Q: What does HSE06 hybrid DFT give for Cu3Ni2RhO6 (C2/m)?
A: The largest absolute integrated magnetization in any Ni atomic sphere is 1.64 μB, the largest absolute integrated magnetization in any Rh atomic sphere is 0.53 μB and the largest absolute integrated magnetization in any Cu atomic sphere is 0.30 μB.

Q: What does HSE06 hybrid DFT give for NiTi3Sb2(PO4)6 (R3)?
A: The largest absolute integrated magnetization in any Ni atomic sphere is 1.71 μB and the largest absolute integrated magnetization in any Ti atomic sphere is 0.75 μB.

Q: What does HSE06 hybrid DFT give for F5 Fe1 In1 (Immm, No. 71)?
A: The largest absolute integrated magnetization in any Fe atomic sphere is 3.38 μB.

Q: What does HSE06 hybrid DFT give for Ba2 Cl2 Cu3 O4 (I4/mmm, No. 139)?
A: The largest absolute integrated magnetization in any Cu atomic sphere is 0.72 μB.
As measured, it has an ordered moment of 0.58 μB (for Cu, 5 K, neutron powder diffraction).

Task: estimate the HSE06 hybrid DFT result for I6 Nb1 O18 Rb2 (R3̄, No. 148).
Answer: largest absolute integrated magnetization in any Nb atomic sphere 0.45 μB

Q: What does HSE06 hybrid DFT give for K3Na(BO3)2 (P-3m1)?
A: The largest absolute integrated magnetization in any O atomic sphere is 0.23 μB.

Q: What does HSE06 hybrid DFT give for ordered Ba₀.₂Sr₀.₈MoO₃ (P4/mmm, No. 123)?
A: The largest absolute integrated magnetization in any Mo atomic sphere is 1.16 μB.

Q: What does HSE06 hybrid DFT give for Cr1 O5 Sn2 (P1̄, No. 2)?
A: The largest absolute integrated magnetization in any Cr atomic sphere is 3.15 μB.

Task: estimate the HSE06 hybrid DFT result for Co1 Li1 O3 Rb1 (Cmcm, No. 63).
Answer: largest absolute integrated magnetization in any Co atomic sphere 2.11 μB and largest absolute integrated magnetization in any O atomic sphere 0.52 μB

Task: estimate the HSE06 hybrid DFT result for Fe1 Mg1 O14 P4 V1 (P1, No. 1).
Answer: largest absolute integrated magnetization in any Fe atomic sphere 4.04 μB, largest absolute integrated magnetization in any V atomic sphere 1.51 μB and largest absolute integrated magnetization in any O atomic sphere 0.10 μB

Task: estimate the HSE06 hybrid DFT result for Cu1 H1 O5 S1 Tl1 (P2₁/m, No. 11).
Answer: largest absolute integrated magnetization in any Cu atomic sphere 0.77 μB

Q: What does HSE06 hybrid DFT give for VMoO5 (P-1)?
A: The largest absolute integrated magnetization in any V atomic sphere is 1.08 μB and the largest absolute integrated magnetization in any O atomic sphere is 0.26 μB.
As measured, VMoO5 (P4/n) has an ordered moment of 0.41 μB (for V, 2 K, neutron powder diffraction).